DFT results

r2SCANh predicts that Hg7InS6Cl5 [P-1] has a formation energy from the elements of -0.62 eV per atom.
DFT-HSE06 predicts that trirutile ZnSb2O6 has a formation energy from the elements of -1.45 eV per atom.
RPBE gives Ti5Ge3 [P6_3/mcm] a formation energy from the elements of -0.67 eV per atom. As measured, it has a formation enthalpy of -558.4 kJ/mol (powder, 298 K, Knudsen effusion mass spectrometry).
r2SCAN+D3 predicts that GdIr2 [Fd-3m] has a formation energy from the elements of -0.84 eV per atom. In experiments on it, the formation enthalpy is -210 kJ/mol, or -0.71 eV/atom (powder, direct synthesis calorimetry).
PET-OMATPES (a learned potential that was trained on r2SCAN), at its own relaxed structure and not DFT's gives RhPb [P6/mmm] a formation energy from the elements of -0.14 eV per atom. Experimentally, RhPb (P6/mmm) has a formation enthalpy of -33 kJ/mol (high-temperature direct synthesis calorimetry).
r2SCAN0 predicts that Ni3Ti-type HfPd3 has a formation energy from the elements of -1.04 eV per atom. In experiments on it, the formation enthalpy is -354 kJ/mol (powder, direct synthesis calorimetry).
r2SCAN-L predicts that sulvanite Cu3NbS4 [P-43m] has a formation energy from the elements of -0.68 eV per atom.
r2SCAN+D4 gives CaCu5-type LaNi5 a formation energy from the elements of -0.22 eV per atom. Experiment gives LaNi5 (P6/mmm) a formation enthalpy of -158.9 kJ/mol, or -0.2745 eV/atom (298 K).
revPBE gives CdCl2-type CoCl2 (remark: it relaxed far from the starting structure) a formation energy from the elements of -0.56 eV per atom. Measurements on it find a formation enthalpy of -313 kJ/mol (CdCl2 type).
rVV10 gives WCl6 [R-3] a formation energy from the elements of -1.08 eV per atom. Experimentally, it has a formation enthalpy of -593.7 kJ/mol (298.15 K).
MS2 gives rhombohedral TiF3 [R-3c] a formation energy from the elements of -3.40 eV per atom. When it is measured, the formation enthalpy is -343.1 kcal/mol (298 K).
PET-MAD (a learned potential that was trained on r2SCAN), at its own relaxed structure and not DFT's predicts that L12 TaRh3 has a formation energy from the elements of -0.65 eV per atom.